{"formula": "Sc₂S₂Te", "sg": "Immm, orthorhombic", "xc": "hybrid DFT (HSE06)", "calculated minimum direct band gap [eV]": 2.204, "directionally averaged hole effective mass (harmonic mean) [m_0]": 0.287}
{"formula": "CsCdCoH6", "sg": "P312", "xc": "AM05", "calculated minimum direct band gap [eV]": 1.804}
{"formula": "Cs₂HgSe₂", "sg": "C2/m, monoclinic", "case": "in the unit cell of Cs₂HgPo₂", "xc": "mTASK", "remark": "doubtful: a control may not isolate what it is meant to, or may not be quite as described", "calculated minimum direct band gap [eV]": 3.805, "observed": "unstrained Cs2HgSe2 (Pbam): band gap 2.9 eV (powder, diffuse reflectance)"}
{"formula": "NaScTe2", "sg": "R-3m", "xc": "DFT (PBEsol)", "calculated minimum direct band gap [eV]": 1.161}
{"formula": "Pb2Zr3O8", "sg": "C2/m", "case": "+0.5% biaxial strain in the (010) plane", "xc": "hybrid DFT (HSE06)", "calculated minimum direct band gap [eV]": 4.702, "total energy per atom referenced to zero strain [meV/atom]": 0.124, "average in-plane normal stress (+ tensile, − compressive) [GPa]": 0.537}
{"formula": "In₃GaTa₄O₁₆", "sg": "C2, monoclinic", "case": "in the unit cell of In₃GaV₄O₁₆", "xc": "WC", "calculated minimum direct band gap [eV]": 4.186}
{"formula": "Ag5HCl4", "sg": "I4/mmm", "case": "on the lattice of Na5HCl4", "xc": "hybrid DFT (HSE06)", "calculated minimum direct band gap [eV]": 2.321}
{"formula": "ScBiO4", "sg": "Cmmm", "case": "at 6 GPa", "xc": "DFT (LDA)", "calculated minimum direct band gap [eV]": 0.608}
{"formula": "Ag4C4N4Te3S", "sg": "Pm", "case": "+4.5% biaxial strain in the (001) plane", "xc": "GW (G0W0 from HSE06)", "calculated minimum direct band gap [eV]": 3.309, "median energy of optical excitations [eV]": 7.165}
{"formula": "PbGeSi₄N₈", "sg": "I4̄, tetragonal", "case": "[100], [001] shear strain component = +1.5%", "xc": "r²SCANh", "calculated minimum direct band gap [eV]": 3.371}
{"formula": "YLuCd₂P₂O₂", "sg": "P2/m, monoclinic", "case": "in the unit cell of YLuZn₂P₂O₂", "xc": "TPSS", "calculated minimum direct band gap [eV]": 0.729}
{"formula": "C₄H₆Cl₁₀Ge₄", "sg": "P1̄, triclinic", "case": "in the unit cell of C₄H₆Cl₁₀Si₄", "xc": "DFT (LDA)", "calculated minimum direct band gap [eV]": 3.943}